Simulation summary

Q: What does GGA-PBEsol give for IrCo2NiGa4 (R-3m)?
A: The transverse wave speed cT in a polycrystalline solid is 2.384 km/s and the Debye temperature from elastic constants is 346.5 K.

Q: What does GGA-PBEsol give for RhNiAl (P3m1)?
A: The transverse wave speed cT in a polycrystalline solid is 3.358 km/s and the Debye temperature from elastic constants is 474.8 K.

Task: estimate the PET-OMat-S (machine-learned potential) result for ordered Mg0.5Cd0.25Zn0.25S (Cm) (Cm order).
Answer: transverse wave speed cT in a polycrystalline solid 2.598 km/s and Debye temperature from elastic constants 304.8 K

Q: What does SevenNet-0+D3(BJ) (machine-learned potential) give for ordered Sr0.5Ca0.5AgO2 (C2/c)?
A: The transverse wave speed cT in a polycrystalline solid is 2.442 km/s and the Debye temperature from elastic constants is 335.6 K.

Task: estimate the PET-MAD-S 1.6 (machine-learned potential) result for Ti3Ru2Ir (I4/mmm) (I4/mmm order with 67% unlike pairs).
Answer: transverse wave speed cT in a polycrystalline solid 2.897 km/s and Debye temperature from elastic constants 391.9 K

Task: estimate the GGA-PBEsol result for Sc2FeZn4Ge2 (I4/mmm) (on the lattice of Sc2FeAl4Ge2).
Answer: transverse wave speed cT in a polycrystalline solid 2.621 km/s and Debye temperature from elastic constants 340.9 K

Task: estimate the MACE-MPA-0 (machine-learned potential) result for Cu2CdSnSeTe3 (Aem2).
Answer: transverse wave speed cT in a polycrystalline solid 1.638 km/s and Debye temperature from elastic constants 176.7 K

Task: estimate the GFN1-xTB (tight binding) result for ordered Cu2Cd0.5Hg0.5I4 (Amm2).
Answer: transverse wave speed cT in a polycrystalline solid 1.419 km/s and Debye temperature from elastic constants 146.1 K

Q: What does PET-OMat-S+D3(BJ) (machine-learned potential) give for ordered Mg0.5Hg0.25Cd0.25Se (P31m)?
A: The transverse wave speed cT in a polycrystalline solid is 1.679 km/s and the Debye temperature from elastic constants is 186.7 K.

Task: estimate the PET-OMat-S (machine-learned potential) result for Ti2VIr2CoAl2 (I-4).
Answer: transverse wave speed cT in a polycrystalline solid 3.090 km/s and Debye temperature from elastic constants 424.6 K

Q: What does PET-OMat-S (machine-learned potential) give for ScMo2AlIn3 (Cm)?
A: The transverse wave speed cT in a polycrystalline solid is 2.829 km/s and the Debye temperature from elastic constants is 348.3 K.

Task: estimate the GGA-PBEsol result for ordered Ba0.25Sr0.5Ca0.25Te (P2/m).
Answer: transverse wave speed cT in a polycrystalline solid 2.069 km/s and Debye temperature from elastic constants 206.2 K

Q: What does r²SCAN give for SrScAgTe3 (P21/m)?
A: The transverse wave speed cT in a polycrystalline solid is 1.814 km/s and the Debye temperature from elastic constants is 193.9 K.

Task: estimate the r²SCAN result for Pd2AgCu3 (Fddd).
Answer: transverse wave speed cT in a polycrystalline solid 1.839 km/s and Debye temperature from elastic constants 259.1 K

Q: What does GGA-PBEsol give for YSiO (R-3m)?
A: The transverse wave speed cT in a polycrystalline solid is 3.982 km/s and the Debye temperature from elastic constants is 513.5 K.

Task: estimate the GGA-PBEsol result for BaZn2Si (P63/mmc).
Answer: transverse wave speed cT in a polycrystalline solid 1.895 km/s and Debye temperature from elastic constants 223.6 K

When PdTe (NiAs-type hexagonal, P63/mmc) is measured, the Debye temperature is 213 K (single crystal, calorimetric, low-temperature specific heat).
Q: What does optB88-vdW give for PdTe (F-43m)?
A: The transverse wave speed cT in a polycrystalline solid is 0.465 km/s and the Debye temperature from elastic constants is 51.83 K.

Q: What does GGA-PBEsol give for Ni5PdIn2 (I4/mmm)?
A: The transverse wave speed cT in a polycrystalline solid is 2.635 km/s and the Debye temperature from elastic constants is 373.1 K.

Q: What does GGA-PBEsol give for Cd4SSe3 (Pmm2)?
A: The transverse wave speed cT in a polycrystalline solid is 1.706 km/s and the Debye temperature from elastic constants is 190.3 K.

Task: estimate the r²SCAN result for CaYSe2 (P63/mmc).
Answer: transverse wave speed cT in a polycrystalline solid 2.816 km/s and Debye temperature from elastic constants 318.2 K

Q: What does GGA-PBEsol give for SrMnZnSb (P4/nmm) (remark: not the ground state)?
A: The transverse wave speed cT in a polycrystalline solid is 1.432 km/s and the Debye temperature from elastic constants is 168.0 K.

Task: estimate the PET-MAD-S 1.6 (machine-learned potential) result for Mg4Pd3Cu (Cmmm).
Answer: transverse wave speed cT in a polycrystalline solid 2.146 km/s and Debye temperature from elastic constants 287.5 K

Experimentally, SnSb (rhombohedral, incommensurately modulated superlattice, R-3m) has a Debye temperature of 208 K (calorimetric, specific heat).
Task: estimate the GGA-PBEsol result for rock-salt SnSb (Fm-3m).
Answer: transverse wave speed cT in a polycrystalline solid 2.006 km/s and Debye temperature from elastic constants 218.9 K

Task: estimate the GGA-PBEsol result for BaAu2HfSe4 (I222).
Answer: transverse wave speed cT in a polycrystalline solid 0.968 km/s and Debye temperature from elastic constants 108.2 K